Calculated properties

PBEsol gives Ge substituting for Al in Ti4AlN3 (P63/mmc) (16.7% Ge) a lattice parameter a of 2.965 angstrom, a c-axis lattice parameter of 23.15 angstrom, an average of the 12 shortest interatomic distances from the doping site of 2.865 angstrom and a ΔV_atom/V_atom of -0.335 %. PBEsol predicts that neutral V(Cl) in a sheet of cadmium(II) chloride (in-plane strain εxx = εyy = +0.8%, 36 atoms per cell) has a cell spin magnetic moment of 1 Bohr magnetons and a maximum local spin moment of 0.070 Bohr magnetons. LDA gives the (110) surface of Ca3BN3 (P4/mmm) (5.1 Å film) an electron affinity of 2.4 eV. r2SCAN predicts that a 2D sheet of carbon (No. 69) (thickness of 2 layers) has a WF of 4.2 eV. In experiments on C (graphene monolayer, P63/mmc), the work function is 4.4 eV (monolayer, UPS). HSE06@PBE predicts that the (100) surface plane of RbNaLi2O2 (No. 31) (6.9 Å thin film) has an ionisation energy of 4.2 eV. EAM (force field) predicts that the (100) surface of CoNiAl2 (P21) (13.7 Å film) has an E_surf of 2.5 J/m2. PBEsol predicts that the (11-20) surface plane of MgCd2Zn2Te5 (No. 160) (6.7 Å thin film) has an electron affinity of 3.6 eV. PBEsol predicts that the (110) surface of zinc-blende CdTe (F-43m) (13.8 Å film) has an average nearest-neighbour interatomic distance of 2.768 angstrom, a vertical distance between the film's topmost and bottommost nuclei of 11.91 angstrom and a shortest interatomic contact of 2.751 angstrom.